Calculated properties

When orthorhombic Eu2NiPdZn2Al4 (Amm2) is calculated with r2SCAN, the density of states within about 0.4 eV of the Fermi level is 1.532 states/eV per atom, the spin polarisation near the Fermi level is 65.21 %, the shear modulus (Hill average) is 33.98 GPa, the Young's modulus (Hill average) is 88.94 GPa, the highest zone-centre vibration of the computed cell is 322.7 cm⁻¹ and the largest spin moment on one atom is 6.779 μB.
When rhombohedral CsAgF2 (cesium silver fluoride) (R-3m) is calculated with RPA@r2SCAN, the formation energy is -1.9 eV per atom.
Experimentally, unstrained Nb3Au (Pm-3n) has a = 5.208 Å (diffraction). We ran r2SCAN on A15 Nb3Au ((111) biaxial strain, ε = -1.5%) and found that its lattice constant a is 5.200 Å, its density is 11.24 g/cm³, its mean distance to the nearest neighbour is 2.674 Å, its shortest distance from Nb to its first shell of neighbours is 2.601 Å, its longest distance from Nb to its first shell of neighbours is 3.261 Å and its strain normal to the (111) plane is 2.035 %.
We ran r2SCAN on SrAg2Se2 (P-3m1) (on the lattice of SrAg2S2) and found that its mean distance to the nearest neighbour is 2.730 Å and its mean distance from the Se site to its 7 nearest neighbours is 2.805 Å.
We ran PET-OMAD-S (machine-learned potential) on orthorhombic W4MoC5 (tungsten molybdenum carbide) (Amm2) and found that its formation energy is -0.2 eV per atom.
We ran r2SCAN on monoclinic BaZrAsPO8 (Cm) ((001) biaxial strain, ε = -1.6%) (remark: without LO-TO splitting) and found that its highest zone-center phonon frequency is 1150 cm⁻¹.
We ran PBEsol on monoclinic Sr5CdO6 (strontium cadmium oxide) (C2/m) and found that its lowest optical phonon at the zone centre (negative if imaginary) is 75.91 cm⁻¹, its mean electronic relative permittivity is 4.232 and its long-wavelength refractive index (mean over directions) is 2.057.
When tetragonal Sr2MnO4 (strontium manganese oxide) (I4/mmm) ((100) biaxial strain, ε = -1.2%) is calculated with PBEsol (remark: not the ground state), the net magnetic moment is 0.4 μB per atom.
Measurements on Ga0.5In0.5P (alloy, F-43m) at ambient pressure find a band gap of 1.85 eV (direct). We ran LDA on orthorhombic InGaP2 (indium gallium phosphide) (Cmmm) (under 3 GPa pressure) and found that its theoretical smallest direct gap is 0.980 eV.
When rhombohedral Al7As5Sb2 (R3m) (under 1.5 GPa pressure) is calculated with r2SCAN, the lowest optical phonon at the zone centre (negative if imaginary) is 37.02 cm⁻¹.
When hexagonal Ta2BP (P63/mmc) is calculated with OFR2, the volume is 14 Å³ per atom.
We ran r2SCAN+SOC on monoclinic Zr2PdSi2 (zirconium palladium silicide) (C2/m) and found that its density of states within about 0.4 eV of the Fermi level is 0.561 states/eV per atom.
We ran vdW-DF-cx on Sc3Ir2Cu (Cmmm) and found that its theoretical band gap is 0.0 eV.
When orthorhombic intermetallic PtPdAg4 (Pmmm) is calculated with r2SCAN (remark: without LO-TO splitting), the highest zone-center phonon frequency is 180 cm⁻¹.
When triclinic Sc4Al3InO12 (scandium aluminum indium oxide) (P-1) is calculated with DD-PBE0, the theoretical band gap is 7.0 eV.
When unstrained Se (P3221) is measured, the volume is 27.10 Å³/atom (diffraction). When trigonal Se (P3121) (+0.75% [1-100] uniaxial strain) is calculated with HSE06+D3, the volume is 30 Å³ per atom.
When half-Heusler ZrNiGe (F-43m) (+1.5% biaxial strain in the (001) plane) is calculated with evGW0@r2SCAN, the theoretical smallest direct gap is 1.833 eV.
When Ca2Pd (I4/mmm) is calculated with SevenNet-0 (machine-learned potential), the shear modulus (Hill average) is 13.06 GPa, the Young's modulus (Hill average) is 33.73 GPa, the elastic constant C11 is 55.59 GPa, the elastic constant C12 is 21.26 GPa, the elastic constant C13 is 15.99 GPa and the elastic constant C33 is 34.02 GPa.
We ran vdW-DF2 on rhombohedral RuNi2Ge4 (ruthenium nickel germanide) (R-3m) and found that its density of states within about 0.2 eV of the Fermi level is 0.508 states/eV per atom.
We ran SevenNet-l3i5 (machine-learned potential) on Ca4PbO5 (I4) (on the lattice of Sr4PbO5) (remark: without LO-TO splitting) and found that its highest zone-center phonon frequency is 353 cm⁻¹.
We ran r2SCAN+D3(BJ) on SiSSe (C2/m) (-3% biaxial strain in the (001) plane) and found that its lowest optical phonon at the zone centre (negative if imaginary) is 64.40 cm⁻¹.
We ran r2SCAN on monoclinic Mg4TaNbN6 (magnesium tantalum niobium nitride) (Cm) (under 10 GPa pressure) and found that its lattice constant a is 6.301 Å, its lattice constant b is 10.32 Å, its lattice constant c is 4.264 Å, its density is 5.451 g/cm³, its mean distance to the nearest neighbour is 1.978 Å and its shortest distance from Nb to its first shell of neighbours is 1.897 Å.
We ran WC on Ni3Pd (Fmmm) and found that its density of states within about 0.4 eV of the Fermi level is 1.512 states/eV per atom, its spin polarisation near the Fermi level is -63.37 % and its largest spin moment on one atom is 0.725 μB.
We ran MACE-MPA-0 (machine-learned potential) on cubic intermetallic Pt3Al (Pm-3m) (uniaxially strained by -2.25% along [111], zero transverse strain) and found that its lowest optical phonon at the zone centre (negative if imaginary) is 97.12 cm⁻¹.